## chalcopyrite AgGaS₂
PET-MAD-S 1.6 (machine-learned potential) results
atomic volume: 21.5 A^3/atom
measured: volume = 21.15 Å³/atom (diffraction)